{"formula": "MgZrPd₂", "sg": "Fm3̄m, No. 225", "xc": "LAK", "volume per atom [Å3/atom]": 18.2}
{"formula": "KIrS₂", "sg": "P3̄m1, No. 164", "xc": "TM", "volume per atom [Å3/atom]": 20.1}
{"formula": "Ta₂W₂Co", "sg": "I4/mmm, No. 139", "xc": "LDA", "remark": "not the ground state; doubtful", "formation energy [eV per atom]": -0.07}
{"formula": "C₆H₁₄N₄O₄Te₂", "sg": "P1̄, No. 2", "case": "at 0.5 GPa", "xc": "rVV10", "lowest ω_opt(Γ) (< 0 if imaginary) [cm⁻¹]": 44.11}
{"formula": "La₂Ni₄CoSi₃", "sg": "P4̄m2, No. 115", "xc": "PBEsol", "near-Fermi-level density of states (DOS, window half-width ≈ 0.2 eV) [states/eV per atom]": 0.909, "electron spin polarization in an energy window around E_F [%]": -22.35, "highest spin magnetic moment among all atomic sites [μB]": 1.571}
{"formula": "Cu₂ZnGeS₂Te₂", "sg": "C2, No. 5", "xc": "HLE17", "electron effective mass [m0]": 0.14}
{"formula": "PbHgS₂", "sg": "I4̄2d, No. 122", "xc": "PBEsol", "volume per atom [Å3/atom]": 25.6}
{"formula": "Zr2Si2CGe3", "sg": "Cmm2", "xc": "r2SCAN", "formation energy [eV per atom]": 0.12}
{"formula": "FeRuGa", "sg": "P1, No. 1", "xc": "PBEsol", "calculated energy band gap [eV]": 0.00}
{"formula": "BaGd2Se3", "sg": "P-3m1", "case": "on the lattice of BaLa2Se3", "xc": "r2SCAN", "second-order elastic constant C13 [GPa]": 26.29, "second-order elastic constant C33 [GPa]": 68.54, "second-order elastic constant C44 [GPa]": 33.59, "highest spin magnetic moment among all atomic sites [μB]": 7.059, "Poisson's ratio (Voigt–Reuss–Hill average)": 0.232, "polycrystalline P-wave velocity [km s⁻¹]": 3.399}
{"formula": "BaMgCu", "sg": "P4/nmm, No. 129", "case": "biaxially strained by -2% in the (001) plane", "xc": "r2SCAN", "ε_⊥ (normal to the (001) plane) [%]": 2.604}
{"formula": "SrCd₆ZnAg₃", "sg": "Amm2, No. 38", "case": "at 6 GPa", "xc": "PBEsol", "volume per atom [Å3/atom]": 19.8}
{"formula": "Cu₄Zn₂SiGeS₈", "sg": "C2, No. 5", "case": "[010] axis strained uniaxially by +2%", "xc": "HSE06", "calculated minimum direct band gap [eV]": 2.338}
{"formula": "L12 AgCu3", "sg": "Pm-3m", "xc": "PBEsol", "volume per atom [Å3/atom]": 12.7}
{"formula": "CS₂", "sg": "Pnma, No. 62", "case": "at 1.5 GPa", "xc": "HSE06+D3(BJ)", "calculated minimum direct band gap [eV]": 3.525}
{"formula": "Si2GeSn", "sg": "P2/m", "case": "+1% biaxial strain in the (010) plane", "xc": "HSE06", "remark": "doubtful: the step to a band edge, which was taken from another method's bands, may not hold here", "calculated energy band gap [eV]": 0.00}
{"formula": "pyrochlore Lu2V2O7", "sg": "Fd-3m", "case": "spins ferromagnetic", "experiment": "Lu2V2O7 (pyrochlore, Fd-3m): saturation moment per atom = 0.169 μB (4.2 K)", "xc": "r²SCAN-L", "net magnetic moment μ [μ_B/atom]": 0.18}
{"formula": "HgHfO₃", "sg": "R3̄, No. 148", "case": "at 6 GPa", "xc": "SevenNet-l3i5 (machine-learned potential)", "volume per atom [Å3/atom]": 13.6}
{"formula": "CoPdAu₂In", "sg": "P3m1, No. 156", "xc": "r2SCAN", "near-Fermi-level density of states (DOS, window half-width ≈ 0.4 eV) [states/eV per atom]": 0.461, "highest spin magnetic moment among all atomic sites [μB]": 2.097}
{"formula": "Hf7Mo", "sg": "P4/mmm", "xc": "r²SCAN+SOC", "near-Fermi-level density of states (DOS, window half-width ≈ 0.2 eV) [states/eV per atom]": 1.403}
{"formula": "ordered In₀.₅Ga₀.₅N", "sg": "P3̄m1, No. 164", "case": "fixed InAlN₂ cell", "xc": "LDA", "harmonic average of the effective mass of holes over crystal directions [m0]": 0.604}
{"formula": "ordered Nb₀.₁₂₅Ta₀.₈₇₅", "sg": "P4/mmm, No. 123", "xc": "PBEsol", "calculated energy band gap [eV]": 0.00}
{"formula": "LiZr3C2", "sg": "P63/mmc", "xc": "SOGGA", "volume per atom [Å3/atom]": 16.7}
{"formula": "SrBa4Se4S", "sg": "Immm", "xc": "PBEsol", "remark": "doubtful", "electron effective mass [m0]": 0.39}
{"formula": "LaPtAs", "sg": "I4₁md, No. 109", "xc": "PBEsol", "near-Fermi-level density of states (DOS, window half-width ≈ 0.2 eV) [states/eV per atom]": 0.486, "G_VRH [GPa]": 41.13, "Hill Young's modulus E_H [GPa]": 110.6, "second-order elastic constant C11 [GPa]": 164.6, "second-order elastic constant C12 [GPa]": 85.61, "second-order elastic constant C13 [GPa]": 89.24}
{"formula": "Fe₉Co₂Pd", "sg": "P4/mmm, No. 123", "xc": "optPBE-vdW", "near-Fermi-level density of states (DOS, window half-width ≈ 0.4 eV) [states/eV per atom]": 0.832, "electron spin polarization in an energy window around E_F [%]": -25.05, "highest spin magnetic moment among all atomic sites [μB]": 2.635}
{"formula": "Hf₂PdSi₂", "sg": "P4/mbm, No. 127", "xc": "PBEsol", "formation energy [eV per atom]": -0.92}
{"formula": "C₇H₅P", "sg": "Pc, No. 7", "case": "[010] axis strained uniaxially by -0.5%", "xc": "r²SCAN+D3(BJ)", "electron effective mass [m0]": 2.22}
{"formula": "InNiSb", "sg": "F4̄3m, No. 216", "xc": "SevenNet-0 (machine-learned potential)", "formation energy [eV per atom]": -0.20}
{"formula": "chalcopyrite MgSiAs₂", "case": "-4.5% biaxial (100) strain at constant perpendicular cell length", "xc": "SevenNet-0 (machine-learned potential)", "energy difference ΔE with respect to the unstrained lattice [meV/atom]": 40.30, "average in-plane normal stress (+ tensile, − compressive) [GPa]": -6.475}
{"formula": "ordered Hf₀.₅Ti₁.₅Si", "sg": "Fmm2, No. 42", "xc": "PBEsol", "volume per atom [Å3/atom]": 16.0}
{"formula": "Cr3Si-type Ti₃Pt", "experiment": "a = 5.03 Å (diffraction)", "xc": "r2SCAN", "a-axis lattice constant [Å]": 5.027, "mass density [g/cm³]": 8.853, "mean nearest-neighbour (NN) spacing [Å]": 2.588}